1. SrYInCl6 (space group P-31c): r²SCAN+rVV10 V/N 32 Å³ per atom
2. BaSrAuIn (space group Amm2, No. 38): r²SCAN single-crystal elastic constant C11 48.1 GPa, single-crystal elastic constant C12 21.9 GPa, single-crystal elastic constant C13 17.2 GPa, single-crystal elastic constant C22 34.8 GPa, single-crystal elastic constant C23 20.7 GPa, single-crystal elastic constant C33 30.4 GPa
3. Ta3Be2B4 (space group C2/m): r²SCAN color coordinate L* 78, CIELAB a* (+ red, − green) -1, CIELAB yellow-blue coordinate b* 3, CIELAB chroma C* 3
4. ScRh5Zn4 (space group P4/mmm, No. 123): r²SCAN mean Bader charge on scandium atoms 1.54 e, mean Bader charge on rhodium atoms -0.66 e, mean Bader charge on zinc atoms 0.44 e
5. La2CuFeO6 (space group C2/m, No. 12): r²SCAN+U 5d-projected electron count per La site in the occupied bands 1.1, occupied La 5d band centre relative to the VBM -3.29 eV, 4f-projected electron count per La site in the occupied bands 0.2, occupied La 4f band centre relative to the VBM -2.45 eV, 3d-projected electron count per Cu site in the occupied bands 9.0, occupied Cu 3d band centre relative to the VBM -4.73 eV
6. YCuW2O8 (space group P2/c): r²SCAN m_h at 12° to the (001) plane normal 1.7 mₑ, hole band mass in a direction inclined at 12° to [100] 4.2 mₑ, hole effective mass along b 8.1 mₑ
7. cotunnite-type ThO2: r²SCAN shifted to the HSE06 gap refractive index along the a axis at 589 nm 2.19, refractive index at 589 nm for light polarized along b 2.18, refractive index along the c axis at 589 nm 2.17 [measured: ThO2 (thorianite, Fm-3m): refractive index = 2.2 (at 589 nm)]
8. Ti2V4As3N3 (space group C2/c, No. 15): r²SCAN free-carrier plasma frequency 1.94 eV, rms band velocity at the Fermi level 2.04 ×10⁵ m/s, ρ·λ 28.1 ×10⁻¹⁶ Ω m², ω_p,min 1.91 eV, largest principal value of ω_p 1.99 eV, product of bulk resistivity and mean free path (ρ_0λ) along the optimal axis 27.2 ×10⁻¹⁶ Ω m²
9. Sc5CS4 (space group I4/mmm): r²SCAN unscreened plasma energy of the conduction electrons 4.52 eV, minimum Drude plasma frequency over polarization directions 3.07 eV, energy of the lowest plasmon mode 11.85 eV, total solar absorptance of an opaque surface 51 %, VLT (10 nm film) 60 %, spectral extent of optical hyperbolicity 0.41 eV
10. Ti3MnRu2 (space group P4/mmm, No. 123): r²SCAN mean Bader charge on titanium atoms 1.31 e, mean Bader charge on manganese atoms -0.89 e, mean Bader charge on ruthenium atoms -1.52 e
11. La2Pd3PtSn4 (space group P-4m2, No. 115): r²SCAN unscreened plasma energy of the conduction electrons 4.66 eV, minimum Drude plasma frequency over polarization directions 3.84 eV, energy of the lowest plasmon mode 12.33 eV, negative of the ratio of the real to the imaginary part of the permittivity at 633 nm 0.44, total solar absorptance of an opaque surface 42 %, VLT (10 nm film) 40 %
12. Mn2Sb3O6Cl (space group P2/c): r²SCAN+U+rVV10 modulus of the Mn atomic spin moment with SO coupling 4.09 μ_B
13. AuCl3 (space group P21/c): r²SCAN+rVV10 V/N 26 Å³ per atom [measured: volume = 26.81 Å³/atom (diffraction)]
14. BaAg2Au (space group R-3m, No. 166): r²SCAN unscreened plasma energy of the conduction electrons 4.61 eV, minimum Drude plasma frequency over polarization directions 3.05 eV, energy of the lowest plasmon mode 7.04 eV, negative of the ratio of the real to the imaginary part of the permittivity at 633 nm 0.88, total solar absorptance of an opaque surface 39 %, VLT (10 nm film) 52 %
15. CaMg2Ga10 (space group Fmmm): r²SCAN V/N 19 Å³ per atom
16. C16H18N4S2 (space group P21/c): r²SCAN+rVV10 2p-projected electron count per C site in the occupied bands 2.8, occupied C 2p band centre relative to the VBM -5.36 eV, 1s-projected electron count per H site in the occupied bands 0.7, occupied H 1s band centre relative to the VBM -6.03 eV, 2p-projected electron count per N site in the occupied bands 3.6, occupied N 2p band centre relative to the VBM -4.99 eV